Within r²SCAN, Ac4Se3SCl4 (P-43m) is found to have an electron effective mass of 0.67 m0. Within PET-OMAD-S (machine-learned potential), orthorhombic Ba2GaSi3 (Pmm2, no. 25) is found to have a mean atomic volume of 25.1 Å³ per atom. monoclinic Ga5InSe3Te3 (Cm, no. 8) was studied in DFT-LDA, where its calculated min. direct gap equals 0.825 eV. Within GGA-PBEsol, hexagonal AsC2Hf4Sb (P-6m2, no. 187) is found to have an elastic stiffness constant C33 of 291.6 GPa, an elastic stiffness constant C44 of 130.0 GPa, a Poisson's ratio (Hill) of 0.280, a vL (polycrystal) of 4.828 km s⁻¹, a S-wave velocity of the polycrystalline material of 2.669 km s⁻¹ and a ΘD (elastic) of 350.1 K. tetragonal Cu3PY (P4mm, no. 99) was studied in mBEEF, where its DOS near EF (about ±0.2 eV) equals 0.321 states/eV per atom. tetragonal Al4Ir5Mo2Ru (I4/mmm, no. 139) was studied in optPBE-vdW, where its mean atomic volume equals 14.2 Å³ per atom. tetragonal SeSi2TeTi2 (P4mm, no. 99) was studied in LDA+SOC, where its calculated E_gap equals 0.00 eV. Within HSE, monoclinic AuLaS2 (P2_1/m, no. 11) (under uniaxial strain of +2.4% in the [100] direction) is found to have a calculated E_gap of 2.32 eV. Within GGA-PBEsol, Ti2HgI2Br2 (C2/m) is found to have a bulk modulus of 15 GPa. Within HSE, trigonal CV2 (P-3m1, no. 164) (under uniaxial strain of -2.4% in the [11-20] direction) is found to have a mean atomic volume of 10.4 Å³ per atom. Experiment gives unstrained CV2 (Pbcn) a volume of 10.99 Å³/atom (diffraction). alpha-SnSe (Pnma) (+0.8% uniaxial strain along [100]) was studied in mTASK, where its calculated E_gap equals 1.43 eV. When unstrained SnSe (orthorhombic, Pnma) is measured, the band gap is 0.9 eV. tetragonal Al2CaMg2 (I4/mmm, no. 139) was studied in GGA-PBEsol, where its mean atomic volume equals 23.6 Å³ per atom.